Simulation summary

| Compound | Space group | System | Method | Remark | Highest Γ-point phonon frequency [cm⁻¹] | lab value |
|---|---|---|---|---|---|---|
| GaAl2Sb3 | P3m1 | +2.4% uniaxial strain along [0001] | PET-OMAD-S (machine-learned potential) | without LO-TO splitting | 309 | - |
| alpha-calcium difluoride | - | - | PBE+D3(BJ) | without LO-TO splitting | 318 | highest zone-centre phonon = 323 cm⁻¹ (fluorite, single crystal, 300 K, Raman spectroscopy) |
| SbB3O6 | C2 | - | LDA | without LO-TO splitting | 1484 | - |
| TiZrO4 | Cmmm | in the unit cell of HfZrO4 | PW91 | without LO-TO splitting | 680 | unstrained TiZrO4 (alloy, Pbcn): highest zone-centre phonon = 799 cm⁻¹ (Raman spectroscopy) |
| BaSnS2 | P21/c | -1% uniaxial strain along [010] | PBEsol | without LO-TO splitting | 277 | - |
| Ca2PBr | P-6m2 | - | PBEsol | without LO-TO splitting | 235 | - |
| SnGeSiO6 | P2 | - | SevenNet-l3i5 (machine-learned potential) | without LO-TO splitting | 1060 | - |
| HfPtS4 | P2/m | - | r2SCAN+rVV10 | without LO-TO splitting | 352 | - |
| Al2PAs | Pm | in the unit cell of Ga2PAs | PET-OMat-S (machine-learned potential) | without LO-TO splitting | 418 | - |
| gallium(III) phosphide | - | +2% equibiaxial strain in (110) | GFN1-xTB (tight binding) | without LO-TO splitting | 295 | unstrained GaP (F-43m): highest zone-centre phonon = 364.8 cm⁻¹ (far-infrared ellipsometry) |
| CaGa2P2 | P63/mmc | +2.4% biaxial strain in the (0001) plane, other dimensions held | PBE | without LO-TO splitting | 298 | - |
| hcp Ag | P63/mmc | +1.2% biaxial strain in the (10-10) plane | EAM (force field) | without LO-TO splitting | 161 | - |
| K2Sb2Al2O7 | P-3m1 | sheared by +2.4% between the [1-100] and [0001] axes | r2SCAN+D3(BJ)-ATM | without LO-TO splitting | 1012 | - |
| In4SbAs3 | P-43m | - | PBEsol | doubtful; without LO-TO splitting | 201 | - |
| HfIn | Pm-3m | - | PBEsol | without LO-TO splitting | 148 | - |
| BiSbSeTe2 | - | 2D form, biaxially strained in plane by +1% | PET-OMat-S (machine-learned potential) | without LO-TO splitting | 169 | - |